Simulation summary

Ag1 Co1 O2 [R-3m], uniaxial [0001] strain of +1.5%; DFT-PBE; volume 11.4 Å³/atom
W2S3Se [P3m1], +2.4% biaxial strain in the (0001) plane; PBE+D3(BJ); volume 18.7 Å³/atom
CdI2-type SnSe2; PET-OMat-S+D3(BJ) (machine-learned potential); volume 25.7 Å³/atom; vs experiment: volume = 25.64 Å³/atom (diffraction)
O4 Ta1 Y1 [P-4m2]; DFT-PBE; volume 11.7 Å³/atom; vs experiment: O4 Ta1 Y1 (P2/c): volume = 12.22 Å³/atom (diffraction)